DFT results

Compound; Space group; System; Functional; Result; experimental value
WMoCuAl5 intermetallic; P4/mmm; -; PBEsol; "elastic constant C33 318.3 GPa; elastic constant C44 111.4 GPa; Poisson's ratio (Hill average) 0.222; longitudinal speed of sound in a polycrystal 6.656 km/s; transverse speed of sound in a polycrystal 3.980 km/s; elastic Debye temperature 539.0 K"; -
KLiSe; P4/nmm; -; PBEsol; "elastic constant C33 39.67 GPa; elastic constant C44 13.77 GPa; Poisson's ratio (Hill average) 0.243; longitudinal speed of sound in a polycrystal 4.058 km/s; transverse speed of sound in a polycrystal 2.363 km/s; elastic Debye temperature 271.3 K"; -
AlBN2; R3m; +1.6% (0001) biaxial strain; PBEsol; "elastic constant C33 634.0 GPa; elastic constant C44 123.2 GPa; energy relative to the unstrained cell 7.182 meV/atom; mean in-plane stress, positive in tension 8.611 GPa; Poisson's ratio (Hill average) 0.267; longitudinal speed of sound in a polycrystal 11.04 km/s"; -
Ta3Ru2Al; P4/mmm; -; PBEsol; "elastic constant C33 262.6 GPa; elastic constant C44 85.54 GPa; Drude plasma energy (mean over directions) 3.987 eV; Drude plasma energy (in the basal plane) 4.620 eV; Drude plasma energy (along c) 2.234 eV; resistivity times mean free path, ρλ (mean over directions) 12.70 10⁻¹⁶ Ω m²"; -
lanthanum nickel phosphide LaNi2P2; I4/mmm; -; PBEsol; "elastic constant C33 182.8 GPa; elastic constant C44 110.5 GPa; Poisson's ratio (Hill average) 0.244; longitudinal speed of sound in a polycrystal 5.973 km/s; transverse speed of sound in a polycrystal 3.473 km/s; elastic Debye temperature 466.1 K"; Debye temperature = 426 K (ThCr2Si2-type body-centred tetragonal, ceramic, calorimetric, low-temperature heat capacity)
titanium tantalum niobium nitride TiTaNb2N4; P4mm; -; PBEsol; "elastic constant C33 555.5 GPa; elastic constant C44 97.25 GPa; Poisson's ratio (Hill average) 0.308; longitudinal speed of sound in a polycrystal 7.396 km/s; transverse speed of sound in a polycrystal 3.895 km/s; elastic Debye temperature 597.3 K"; -
BaAlGeH; P3m1; -2% (0001) biaxial strain; PBEsol; "elastic constant C33 70.16 GPa; elastic constant C44 43.95 GPa; energy relative to the unstrained cell 7.682 meV/atom; mean in-plane stress, positive in tension -3.005 GPa; Poisson's ratio (Hill average) 0.213; longitudinal speed of sound in a polycrystal 4.809 km/s"; -
osmium oxide OsO2; P4_2/mnm; -; PBEsol; "elastic constant C33 690.8 GPa; elastic constant C44 103.2 GPa; Poisson's ratio (Hill average) 0.363"; -
tungsten molybdenum carbide WMoC; I4_1md; -; r2SCAN; "elastic constant C33 524.9 GPa; elastic constant C44 162.1 GPa; Drude plasma energy (mean over directions) 4.761 eV; Drude plasma energy (in the basal plane) 4.859 eV; Drude plasma energy (along c) 4.557 eV; resistivity times mean free path, ρλ (mean over directions) 11.93 10⁻¹⁶ Ω m²"; -
hexagonal close-packed La; -; -; PBEsol; "elastic constant C33 51.40 GPa; elastic constant C44 8.90 GPa; Poisson's ratio (Hill average) 0.292; longitudinal speed of sound in a polycrystal 2.576 km/s; transverse speed of sound in a polycrystal 1.397 km/s; elastic Debye temperature 142.6 K"; "La (dhcp, P63/mmc): Debye temperature = 142 K; La (hexagonal, P63/mmc): longitudinal speed of sound = 2770 m/s (293 K); La (α, P63/mmc): Poisson's ratio = 0.28 (298 K), transverse speed of sound = 1540 m/s, or 1.54 km/s"
scandium gallium nitride ScGaN2; R-3m; -1% (0001) biaxial strain; PBEsol; "elastic constant C33 452.4 GPa; elastic constant C44 87.31 GPa; energy relative to the unstrained cell 3.487 meV/atom; mean in-plane stress, positive in tension -5.391 GPa; Poisson's ratio (Hill average) 0.290; longitudinal speed of sound in a polycrystal 8.139 km/s"; -
sodium yttrium sulfide NaYS2; R-3m; -; LDA; "elastic constant C33 74.59 GPa; elastic constant C44 30.55 GPa; Poisson's ratio (Hill average) 0.234; longitudinal speed of sound in a polycrystal 5.391 km/s; transverse speed of sound in a polycrystal 3.175 km/s; elastic Debye temperature 378.5 K"; -
In2GaP2As; I-4m2; -; PBEsol; "elastic constant C33 100.3 GPa; elastic constant C44 44.07 GPa; Poisson's ratio (Hill average) 0.282; Vickers hardness (empirical estimate) 5.190 GPa; longitudinal speed of sound in a polycrystal 4.783 km/s; transverse speed of sound in a polycrystal 2.636 km/s"; -
TiNb2Ru3 intermetallic; P4/mmm; -; PBEsol; "elastic constant C33 324.1 GPa; elastic constant C44 81.23 GPa; Drude plasma energy (mean over directions) 5.297 eV; Drude plasma energy (in the basal plane) 5.396 eV; Drude plasma energy (along c) 5.094 eV; resistivity times mean free path, ρλ (mean over directions) 7.642 10⁻¹⁶ Ω m²"; -
cobalt zirconium silicide Co2ZrSi2; I4/mmm; pressure: 5 GPa; PBEsol; "elastic constant C33 379.9 GPa; elastic constant C44 133.2 GPa; Poisson's ratio (Hill average) 0.261; longitudinal speed of sound in a polycrystal 7.541 km/s; transverse speed of sound in a polycrystal 4.289 km/s; elastic Debye temperature 606.2 K"; -
NaSbSe2; R-3m; -; PBEsol; "elastic constant C33 53.32 GPa; elastic constant C44 23.26 GPa; Poisson's ratio (Hill average) 0.255; longitudinal speed of sound in a polycrystal 3.761 km/s; transverse speed of sound in a polycrystal 2.156 km/s; elastic Debye temperature 242.7 K"; -